Calculated properties

the double perovskite LiLa2SbO6(010) surface (slab thickness = 5.7 Å) was studied in HSE06 hybrid DFT, where its theoretical smallest direct gap equals 3.999 eV. CsTlTe [P3m1] was studied in DFT-LDA, where its lowest optical phonon at the zone centre (negative if imaginary) equals 65.20 cm⁻¹. Within GGA-PBEsol, the (001) surface of Ti2MoGe6 [C222] (13.4 Å film) is found to have a density of states within about 0.2 eV of the Fermi level of 0.678 states/eV per atom. the thortveitite-type manganese(II) pyroarsenate(110) surface (slab thickness = 5.2 Å) was studied in r2SCAN meta-GGA (remark: not the ground state), where its net magnetic moment equals 0.91 μB per atom. Within GGA-PBEsol, a neutral vacant Rh site in Ca2RhZn3 [R-3m, rhombohedral] (supercell of 24 atoms) is found to have a density of states within about 0.4 eV of the Fermi level of 0.565 states/eV per atom. Hf4SnS10 [C2/m, monoclinic] was studied in r2SCAN+D3(BJ), where its volume equals 22.4 Å³ per atom. the Ta3VW4(110) surface [P4/mmm, tetragonal] (slab thickness = 9.0 Å) was studied in r2SCAN+D3(BJ)-ATM+SOC, where its density of states within about 0.2 eV of the Fermi level equals 0.872 states/eV per atom. The (110) surface of Ca2V2O7 (calcium pyrovanadate) [C2/m, monoclinic] (slab thickness = 11.2 Å) was studied in GW (G0W0 from PBE), where its theoretical band gap equals 6.62 eV. When bulk Ca2V2O7 (P-1) is measured, the band gap is 2.67 eV (powder, UV-visible absorption edge). Within r2SCAN+rVV10, Te substituting for Zn in Cu2ZnSnS4 [I-4] (1 in 4) is found to have a theoretical widest gap near the Fermi level of 0.388 eV and a theoretical gap between filled and empty levels of 0.388 eV. Sr4Pt2Pd [R-3m] was studied in HSE06 hybrid DFT, where its volume equals 28.8 Å³ per atom. Within rev-vdW-DF2, Ti substituting for Cr (14-fold site) in Cr [Pm-3n] (1 in 32) is found to have a density of states within about 0.4 eV of the Fermi level of 0.848 states/eV per atom. Within PET-OMat-S (machine-learned potential), a Sc atom occupying a Mo lattice site in ordered W0.5Mo0.5STe [P2_1/m, monoclinic] (1 out of 4) (remark: doubtful: it includes the strain energy of another functional's geometry) is found to have a substitution energy of -1.10 eV.